compound; space group; case; functional; remark; result; measured
Mg2InSbN4; Pmn21; substitutional As impurity at the Sb site (AsSb), 1 out of 4; DSH; -; "calculated largest energy gap near the Fermi level 2.894 eV; calculated occupied-unoccupied gap 2.894 eV"; -
In4GaPSb4; Cm; neutral Sb on the In site (SbIn) (site 1 of 4), 30-atom supercell; rev-vdW-DF2; -; "calculated largest energy gap near the Fermi level 0.279 eV; calculated occupied-unoccupied gap 0.279 eV"; -
NaNiSO4F; C2/c; -; HSE06 hybrid DFT; not the ground state; "calculated largest energy gap near the Fermi level 5.407 eV; calculated occupied-unoccupied gap 5.407 eV; largest local magnetic moment (spin contribution) 1.777 μ_B"; -
Tl2PbHfSe4; C2/c; -; DFT (PBEsol); -; "calculated largest energy gap near the Fermi level 0.399 eV; calculated occupied-unoccupied gap 0.399 eV"; -
ZrO2; Pca21; Y substituting for Zr, 1 in 8; WC; -; "calculated largest energy gap near the Fermi level 3.518 eV; calculated occupied-unoccupied gap 0.000 eV"; undoped ZrO2 (P21/c): band gap 5.5 eV
Mg2PbSnSe4; Pmm2; neutral Se monovacancy (VSe) (site 1 of 4), 32-atom supercell; r2SCAN+SOC; -; "calculated largest energy gap near the Fermi level 0.429 eV; calculated occupied-unoccupied gap 0.429 eV"; -
Sn2Ge3SiN8; R3m; neutral interstitial H (H_{i}), 28-atom supercell; HSE06 hybrid DFT; -; "calculated largest energy gap near the Fermi level 2.566 eV; calculated occupied-unoccupied gap 0.000 eV"; -
Ca2MgO3; P-3m1; substitutional As impurity at the O site (AsO) (next to 3 Ca and 3 Mg), 1 out of 12; GW (G0W0@r2SCAN); -; "calculated largest energy gap near the Fermi level 2.461 eV; calculated occupied-unoccupied gap 1.487 eV"; -
Cd4SSe2Te; Amm2; neutral Se monovacancy (VSe), 32-atom supercell; DFT (PBEsol); -; "calculated largest energy gap near the Fermi level 0.717 eV; calculated occupied-unoccupied gap 0.717 eV"; -
Mg2NiO3; P-3m1; neutral O monovacancy (VO) (next to 3 Mg and 3 Ni), 54-atom supercell; r2SCAN meta-GGA; -; "calculated largest energy gap near the Fermi level 1.429 eV; calculated occupied-unoccupied gap 0.000 eV"; -
Cu2SiS3; Cmc21; -; HSE06+SOC; -; "calculated largest energy gap near the Fermi level 2.500 eV; calculated occupied-unoccupied gap 2.500 eV"; Cu2SiS3 (phase not stated): band gap 2.56 eV
pseudobrookite MgTi2O5; -; substitutional Ga impurity at the Mg site (GaMg), 1 out of 6; LC-ωPBE; doubtful: a hybrid seldom loses a moment, so this one has probably kept a false state from its start; "calculated largest energy gap near the Fermi level 7.464 eV; calculated occupied-unoccupied gap 0.000 eV; total magnetization of the cell 0.000 μ_B; largest local magnetic moment (spin contribution) 0.000 μ_B"; undoped MgTi2O5 (pseudobrookite, Cmcm): band gap 3.4 eV